First-principles data

- ScFeGa3 (space group Pm-3m), Zn_Ga (10-fold site), substitution level 1/18: r2SCAN unit-cell parameter a 6.155 angstrom, mean dopant-site bond length (CN = 10) 2.712 angstrom, change in cell volume per atom 2.191 %
- TiFeIrIn (space group F-43m): PBEsol unit-cell parameter a 6.145 angstrom
- BaCuBi (space group P-6m2): r2SCAN unit-cell parameter a 4.681 angstrom, lattice constant c 4.891 angstrom, crystallographic density D_x 7.333 g/cm³, ⟨d_NN⟩ 3.017 angstrom, minimum distance between any two atoms 2.702 angstrom
- Au4Ag3In2 (space group C2/m): r2SCAN unit-cell parameter a 9.199 angstrom, lattice constant b 4.156 angstrom, lattice constant c 8.944 angstrom, crystallographic density D_x 13.56 g/cm³, ⟨d_NN⟩ 2.915 angstrom, angle between the a and c axes of the conventional cell 106.2 degrees
- Ba2Pt5Ga4 (space group Fmmm), Al_Ga, substitution level 1/12: r2SCAN unit-cell parameter a 5.776 angstrom, lattice constant b 10.30 angstrom, lattice constant c 15.28 angstrom, mean dopant-site bond length (CN = 5) 2.524 angstrom, change in cell volume per atom 0.022 %
- Ag2HgGeS3Se (space group Cm), In_Hg, substitution level 1/4: r2SCAN unit-cell parameter a 8.221 angstrom, lattice constant b 8.006 angstrom, lattice constant c 7.118 angstrom, mean dopant-site bond length (CN = 4) 2.590 angstrom, change in cell volume per atom 0.846 %
- Mo3Al8 (space group C2/m), V substituting for Mo (11-fold site), 1 in 9: r2SCAN unit-cell parameter a 9.163 angstrom, lattice constant b 3.649 angstrom, lattice constant c 9.971 angstrom, mean dopant-site bond length (CN = 11) 2.729 angstrom, change in cell volume per atom -0.339 %
- NaAg3TiTe4 (space group P-43m), Mn_Ag, substitution level 1/12: r2SCAN unit-cell parameter a 6.585 angstrom, mean dopant-site bond length (CN = 4) 2.716 angstrom, change in cell volume per atom -0.139 %
- Mn2Co3Ni3 (space group P4mm): r2SCAN unit-cell parameter a 3.542 angstrom, lattice constant c 7.287 angstrom
- Ge2As2Te5 (space group P-3m1), Pd substituting for Ge, 1 in 8: r2SCAN+rVV10 unit-cell parameter a 4.079 angstrom, lattice constant c 16.64 angstrom, mean dopant-site bond length (CN = 6) 2.821 angstrom, change in cell volume per atom -2.839 %
- NbWS3Se (space group P3m1), Sb_S (site 2 of 6), substitution level 1/24: r2SCAN+D3(BJ) unit-cell parameter a 3.293 angstrom, lattice constant c 25.02 angstrom, mean dopant-site bond length (CN = 3) 2.738 angstrom, change in cell volume per atom 1.592 %
- chalcopyrite CuAlS2, Fe_Cu, substitution level 1/8: r2SCAN unit-cell parameter a 5.300 angstrom, lattice constant c 10.47 angstrom, mean dopant-site bond length (CN = 4) 2.322 angstrom, change in cell volume per atom 0.319 %
- SrPd2SnP (space group Fmm2): r2SCAN unit-cell parameter a 6.304 angstrom, lattice constant b 6.314 angstrom, lattice constant c 10.37 angstrom, crystallographic density D_x 7.241 g/cm³, ⟨d_NN⟩ 2.668 angstrom, average bond length from P to its 5 closest atoms 2.505 angstrom
- PbB4O7 (space group Pmn21), S substituting for O (site 1 of 4), 1 in 28: HSE06 unit-cell parameter a 11.22 angstrom, lattice constant b 4.476 angstrom, lattice constant c 4.256 angstrom, mean dopant-site bond length (CN = 2) 1.900 angstrom, change in cell volume per atom 4.033 %
- Y2RuCo (space group P4/mmm), Ni_Ru, substitution level 1/8: r2SCAN unit-cell parameter a 4.756 angstrom, lattice constant c 3.362 angstrom, mean dopant-site bond length (CN = 8) 2.919 angstrom, change in cell volume per atom -0.154 %
- NiCo4 (space group I4/mmm): PBEsol unit-cell parameter a 2.444 angstrom, lattice constant c 17.34 angstrom, crystallographic density D_x 9.437 g/cm³, ⟨d_NN⟩ 2.436 angstrom, average bond length from Co to its 12 closest atoms 2.445 angstrom
- Mg2VBr6 (space group C2/m): r2SCAN+D3(BJ) unit-cell parameter a 16.63 angstrom, lattice constant b 3.812 angstrom, lattice constant c 7.637 angstrom, crystallographic density D_x 4.088 g/cm³, ⟨d_NN⟩ 2.649 angstrom, angle between the a and c axes of the conventional cell 103.6 degrees
- GeSe2 (space group I-42d): r2SCAN unit-cell parameter a 5.959 angstrom, lattice constant c 9.531 angstrom; vs lab value: a = 5.731, c = 9.691 Å (powder X-ray diffraction)
- NaMoO2 (space group P-1), V substituting for Mo (site 2 of 2), 1 in 8: PBEsol (remark: doubtful: the cells may differ in a second way, such as a distortion that only some of them made, so their differences needn't come from the stated change) unit-cell parameter a 5.798 angstrom, lattice constant b 5.803 angstrom, lattice constant c 6.664 angstrom, mean dopant-site bond length (CN = 6) 2.079 angstrom, change in cell volume per atom -0.853 %
- CaRh3Sn2 (space group P6mm): r2SCAN unit-cell parameter a 5.782 angstrom, lattice constant c 4.125 angstrom
- MgY2Ag5 (space group I4/mmm): PBEsol unit-cell parameter a 4.920 angstrom, lattice constant c 13.30 angstrom
- Na4Ag2PSb (space group Amm2), Ge_Sb, substitution level 1/4: r2SCAN unit-cell parameter a 5.643 angstrom, lattice constant b 8.879 angstrom, lattice constant c 7.530 angstrom, mean dopant-site bond length (CN = 2) 2.550 angstrom, change in cell volume per atom -1.333 %
- Cd3Zn2Se3Te2 (space group P1): r2SCAN unit-cell parameter a 4.314 angstrom, lattice constant b 6.099 angstrom, lattice constant c 11.48 angstrom
- SrAu5Zn (space group I-4m2): r2SCAN unit-cell parameter a 7.186 angstrom, lattice constant c 5.324 angstrom, crystallographic density D_x 13.74 g/cm³, ⟨d_NN⟩ 2.811 angstrom, minimum distance between any two atoms 2.662 angstrom